NaBa2Cu3S5 (C2/m) | DFT-HSE06 | theoretical band gap: 1.6 eV
CuSi2N3 (Cmc21) | DFT-HSE06 | volume: 10 Å³ per atom
BeLi2SiS4 (I-42m) | DFT-HSE06 | theoretical least direct gap: 3.89 eV | density: 2.12 g/cm³ | energy above competing phases: 50 meV/atom
PbCu2MoO6 (Pbca) | r2SCAN+U | volume: 14 Å³ per atom
columbite calcium metaniobate(311) surface | DFT-r2SCAN | surface energy: 1.0 J/m²
ZnB2Se4 (I-4) | DD-r2SCANH with spin-orbit coupling | theoretical band gap: 3.3 eV
YBiZrO4Se (R3m) | r2SCAN+rVV10 | net magnetic moment: 0.0 μB per atom
Fe2YLuLi2H12 (P3m1) | DFT-r2SCAN | lattice thermal conductivity in its best direction at 300 K by the Boltzmann equation in r2SCAN: 7.22 W/(m K)
barium arsenate (R-3m), temperature: 900, bands: hse06, carriers: electrons, doping: 19 | AMSET without the carriers' screening of phonons (r2SCAN's bands fitted to HSE06's, with spin-orbit coupling) | Seebeck coefficient with 10¹⁹ electrons per cm³ at 900 K by AMSET: -325 μV/K | peak power factor with electrons at 900 K by AMSET: 1.3 μW/(cm K²) | peak power factor with electrons at 900 K by AMSET along the best axis: 1.4 μW/(cm K²) | ratio of the best axis's peak power factor with electrons at 900 K by AMSET to the worst axis's at that doping: 1.1 | peak figure of merit with electrons at 900 K for an assumed lattice: 0.11
TaHfN2 (R-3m) | DFT-r2SCAN | width of the clear window above the lowest plasmon: 0.00 eV | width of the hyperbolic range of photon energy: 0.00 eV | chroma C*: 3 | lightness L*: 94 | redness a*: 1 | yellowness b*: 3
Mo7N6 (R-3m) | DFT-r2SCAN | formation energy: -0.5 eV per atom
Hf3PbO8 (Immm) | a calculation of effective masses (r2SCAN on HSE06's structure, without spin-orbit coupling) | holes' distance to the next band at their edge: 0.48 eV
Al2GaP3 (Cc) | DFT-r2SCAN | volume: 20 Å³ per atom
BeSiO3 (R-3c), temperature: 300 | DFT-r2SCAN | lattice thermal conductivity along c at 300 K by the Boltzmann equation in r2SCAN: 19.97 W/(m K)
BiBaO2I (Pnma) | r2SCAN with the gap of HSE06, with independent particles | film's extinction coefficient k at 193 nm: 1.23 | film's refractive index n at 193 nm: 2.38
yttrium monocarbide (C2/m) | anisotropic Eliashberg theory in r2SCAN | superconducting temperature by anisotropic Eliashberg theory in r2SCAN: 2.3 K
SrCdSeS (R3m) | HSE06+D3 | theoretical least direct gap: 3.01 eV | density: 5.41 g/cm³ | energy above competing phases: 74 meV/atom
ZnSnN2 (P-4m2) | DFT-HSE06 | theoretical least direct gap: 1.17 eV | theoretical band gap with spin-orbit coupling: 1.17 eV | density: 6.56 g/cm³ | energy above competing phases: 40 meV/atom
tungsten disilicide (P6222) | r2SCAN's bands fitted to HSE06's (with spin-orbit coupling) | band gap of the bands used, in HSE06 with spin-orbit coupling, negative for an overlap: 0.21 eV
Na3CrF6 (Ia-3) | DFT-HSE06 | theoretical least direct gap: 5.80 eV | density: 2.93 g/cm³ | energy above competing phases: 18 meV/atom
WP (P63/mmc) | DFT-r2SCAN | bulk modulus: 253 GPa
Li7V2O6F3 (Cmcm) | r2SCAN+U (remark: the magnetic order is undecided) | net magnetic moment: 0.1 μB per atom
Ni3BaP7(013) surface (Imm2), treated as non-magnetic | DFT-r2SCAN | surface energy: 0.2 J/m²
Ca5Ir3O12 (P-62m) | DFT-r2SCAN | volume: 12 Å³ per atom
Al2Ga3Ni8Mn2Si (R-3m) | DFT-r2SCAN | energy above competing phases: 39 meV/atom | states at Fermi level: 0.47 per eV per atom
Zr3S4 (Cmmm) | DFT-r2SCAN | density: 4.84 g/cm³ | energy above competing phases: 54 meV/atom | cohesive energy: 5.94 eV/atom | states at Fermi level: 0.48 per eV per atom
K2NiF6 (R-3m) | DFT-r2SCAN | formation energy: -2.5 eV per atom [measured: K2NiF6 (Fm-3m): formation enthalpy -1963 kJ/mol (at 298 K, by solution calorimetry)]
Bi4S5 (I4/m) | r2SCAN+rVV10, from the Fermi surface | mean plasma frequency: 4.69 eV
MoZrGe (P-62m) | DFT-r2SCAN | density: 8.21 g/cm³ | energy above competing phases: 99 meV/atom | cohesive energy: 5.62 eV/atom | states at Fermi level: 0.71 per eV per atom
Ag3LaO6 (C2/m) | DFT-r2SCAN | bulk modulus: 94 GPa
SnRb6I8 (R-3) | DD-r2SCANH with spin-orbit coupling | excess of the least direct gap over the band gap by DD-r2SCANH: 0.06 eV
Cr2PrSi2C(113) surface (P4/mmm) | DFT-PBEsol | work function: 4.1 eV